Compound, Space group, Case, Method, Remark, Highest optical phonon frequency at Γ [cm⁻¹], experiment
GaInNa2S4, I-4, -, r²SCAN+D3(BJ), without LO-TO splitting, 365, -
CsRbTeF6, P3, -, hybrid DFT (HSE06), without LO-TO splitting, 542, -
Rb2SBr6, Fm-3m, -, PET-OMat-S (machine-learned potential), without LO-TO splitting, 293, -
KO3Ta, Pm-3m, -2.4% axial strain in the [001] direction, DFT (PBEsol), without LO-TO splitting, 610, "unstrained KO3Ta (cubic perovskite, Pm-3m): highest zone-centre phonon 838 cm⁻¹ (232 K, infrared reflectance)"
α-B, R-3m, +2.4% biaxial (0001) strain at constant perpendicular cell length, DFT (PBEsol), without LO-TO splitting, 1143, -
Cd2SrS3, Immm, -, DFT (r2SCAN), without LO-TO splitting, 279, -
Al3AsP2, P-4m2, -, DFT (PBEsol), without LO-TO splitting, 462, -
HfNb2, Cmcm, -, DFT (PBEsol), without LO-TO splitting, 202, -
AgAu6Pd, Cmmm, -, PET-MAD-S 1.6 (machine-learned potential), without LO-TO splitting, 150, -
Fe3InSn2, P6/mmm, -, DFT (PBEsol), not the ground state; without LO-TO splitting, 271, -
AgO2Sr, P4/mmm, +1.6% axial strain in the [001] direction, DFT-LDA, without LO-TO splitting, 601, -
Mg4STe3, Cm, -, DFT (PBEsol), without LO-TO splitting, 326, -
MgS, R3m, -, DFT (r2SCAN), without LO-TO splitting, 380, MgS (Fm-3m): highest zone-centre phonon 240 cm⁻¹ (infrared spectroscopy)
cubic CaSiO3 perovskite, Pm-3m, -1% uniaxial strain along [001], rigid-ion Morse (force field), without LO-TO splitting, 831, -
As2CsMg4P, P4/mmm, -, DFT (r2SCAN), without LO-TO splitting, 326, -
Ag2Ba2CoO2Se2, I4/mmm, -, DFT (r2SCAN), doubtful: it relaxed to a cell whose proportions differ from the given one's by over 8%; without LO-TO splitting, 377, -
MgAgCl3, P-31m, -, PET-MAD-S 1.6 (machine-learned potential), without LO-TO splitting, 303, -
NbTa5Ti2, I4/mmm, -, DFT (PBEsol), without LO-TO splitting, 222, -
AlLuNb2O8, Cm, -, DFT (PBEsol), without LO-TO splitting, 899, -
CuF4Sr, I4/mcm, -, DFT (r2SCAN), without LO-TO splitting, 498, -
Hg4Se2Te3Zn, R3m, -1% biaxial strain parallel to (11-20), GAM, without LO-TO splitting, 162, -
Al2MgSe4, I-4, -, PET-MAD-S 1.6 (machine-learned potential), without LO-TO splitting, 378, -
BiGeInS, P3m1, -, r²SCAN+D3(BJ), without LO-TO splitting, 258, -
D022 Ni3Ta, -, -1.2% biaxial strain parallel to (001), DFT (r2SCAN), without LO-TO splitting, 265, -
FeGa2Si, P6_3/mmc, -, HISS, without LO-TO splitting, 394, -
N3Ti2Zr4, Cm, -, DFT (PBEsol), without LO-TO splitting, 552, -
CeCuGe, P6_3/mmc, -0.8% biaxial strain parallel to (0001), DFT (PBEsol), without LO-TO splitting, 244, -
Hf2SSe5Zr, P3m1, pressurized to 1 GPa, r²SCAN+rVV10, without LO-TO splitting, 323, -
InSbSe2, Cm, -, PET-OMAD-S (machine-learned potential), without LO-TO splitting, 167, -
CrF6Rb, R-3, -3.6% biaxial strain parallel to (0001), MACE-MPA-0 (machine-learned potential), without LO-TO splitting, 574, -
WC-type NNb, P-6m2, applied [11-20]–[0001] shear of +3.6%, MACE-MPA-0 (machine-learned potential), without LO-TO splitting, 560, -
ZrTi2AgN, P4/mmm, "+2% uniaxial strain along [110], other dimensions held", DFT (PBEsol), without LO-TO splitting, 605, -